Computed values

| compound | symmetry | system | theory | result | measured |
|---|---|---|---|---|---|
| LaLuO3 | I4/mcm | - | PBE0 | theoretical smallest direct gap 5.091 eV | LaLuO3 (perovskite, Pnma): optical gap = 5.6 eV |
| VMnN | I-4m2 | - | MACE-MPA-0 (machine-learned potential) | lowest optical phonon at the zone centre (negative if imaginary) 118.1 cm⁻¹ | - |
| WMoSi4 | Cmmm | -3% biaxial strain in the (100) plane | PET-OMAD-S (machine-learned potential) | energy relative to the unstrained cell 43.85 meV/atom; mean in-plane stress, positive in tension -19.02 GPa | - |
| RbMnCrF6 | Imma | - | PBE+U | lattice constant a 7.520 Å; lattice constant b 7.526 Å; lattice constant c 10.72 Å | - |
| ordered NbAs0.5P0.5 | Imm2 | +0.8% (001) biaxial strain | DFT-PBEsol | longest distance from As to its first shell of neighbours 2.607 Å; strain normal to the (001) plane -0.762 % | - |
| Co3PtGeSi3 | R3 | +2.4% biaxial strain in the (0001) plane | DFT-PBE | lattice constant a 6.618 Å; lattice constant c 7.943 Å; density 8.745 g/cm³; mean distance to the nearest neighbour 2.369 Å; shortest distance from Co to its first shell of neighbours 2.345 Å; longest distance from Co to its first shell of neighbours 2.900 Å | - |
| defect chalcopyrite CdIn2Se4 | I-4 | +2.4% (100) biaxial strain | DFT-PBE | lattice constant c 12.06 Å; density 5.062 g/cm³; mean distance to the nearest neighbour 2.651 Å; shortest distance from In to its first shell of neighbours 2.642 Å; longest distance from In to its first shell of neighbours 2.649 Å; strain normal to the (100) plane -2.710 % | unstrained CdIn2Se4 (β, I-4): a = 5.81, c = 11.62 Å, density = 5.54 g/cm³ |
| Mo2S3Se | P3m1 | - | PBE+D3(BJ) | hole mass (harmonic mean over directions) 0.785 m_e | - |
| AgCrHfS4 | P2/m | - | DFT-PBEsol | largest spin moment on one atom 2.761 μB | - |
| Sn | Ia-3 | +2% strain applied along the [001] axis | DFT (LDA) | density of states within about 0.2 eV of the Fermi level 0.307 states/eV per atom | - |
| LiAlO2 | I41/amd | - | TPSS | formation energy -2.80 eV/atom | LiAlO2 (P41212): formation enthalpy = -1188 kJ/mol (298.15 K, isoperibol solution calorimetry) |
| ZrSn2PtSe8 | C2/m | [001]–[010] shear strain: +4.5% | DFT (r2SCAN) | energy relative to the unstrained cell 2.628 meV/atom; shear stress 0.713 GPa | - |
| 2H-SiC | P63mc | -1.5% uniaxial strain along [0001] | non-SCC DFTB (tight binding) | lowest optical phonon at the zone centre (negative if imaginary) 273.9 cm⁻¹ | - |
| HfSn5N8 | F-43m | constrained to the GeSn5N8 lattice | DFT-PBEsol | mean distance to the nearest neighbour 2.083 Å; mean distance from the Hf site to its 4 nearest neighbours 2.039 Å | - |
| orthorhombic LaTaO4 | - | under biaxial strain of +3.6% in the (001) plane, other dimensions fixed | PBE+rVV10L | theoretical band gap 3.15 eV | - |
| ordered AlSb0.75As0.25 | P-43m | - | PET-MAD-S 1.6 (machine-learned potential) | lowest optical phonon at the zone centre (negative if imaginary) 64.72 cm⁻¹ | - |